Computed values

PET-OMat-S (machine-learned potential) run on V3Cr5 (P4/mmm, no. 123) finished: C44 = 47.47 GPa, Poisson's ratio from the Hill-averaged bulk and shear moduli = 0.352, polycrystalline longitudinal elastic wave velocity vl = 6.609 km s⁻¹, polycrystalline transverse sound velocity = 3.155 km s⁻¹, θD from elastic constants = 459.7 K
OFR2 run on HfNbN2 (P-3m1, no. 164), on the lattice of HfZrN2 finished: theoretical energy gap = 0.00 eV
MACE-MPA-0 (machine-learned potential) run on Cd2Hg3SSe4 (R3m, no. 160) finished: compression modulus = 40 GPa
GGA-PBEsol run on CaAl2SeTe3 (P1, no. 1) finished: volume per atom = 30.4 Å3/atom
PET-OMAD-S (machine-learned potential) run on Ge8Si7C (R3m) finished: ΔEf = 0.16 eV atom⁻¹
HSE run on GaAl3 (C2/m, no. 12) finished: theoretical energy gap = 0.00 eV
PET-MAD-S 1.6 (machine-learned potential) run on ScAlCO (P6_3mc, no. 186), -0.8% uniaxial strain along [1-100] finished: volume per atom = 11.5 Å3/atom [observed: unstrained ScAlCO (R-3m): volume = 11.55 Å³/atom (293 K, diffraction)]
DD-RSH-CAM run on K3RbBr4 (Cmmm) finished: theoretical Eg^dir = 7.711 eV
GGA-PBEsol run on CaPtGe (Imm2, no. 44), at 1.5 GPa finished: D(E) averaged from about 0.2 eV below to about 0.2 eV above EF = 0.363 states/eV per atom
HSE06+D3 run on orthorhombic antimony(III) selenide (Pnma, no. 62), -2% biaxial strain in the (100) plane finished: longest Se bond length in the first coordination shell = 2.761 Å, lattice strain Δd/d0 of the (100) planes = 2.523 %
r²SCAN run on Ba3Sr3As2PBr3 (Cm, no. 8), +1.2% biaxial strain in the (010) plane finished: ε(0) = 12.7
HSE run on Zr2P2O (C2/m, no. 12), -1% biaxial strain in the (100) plane finished: volume per atom = 18.5 Å3/atom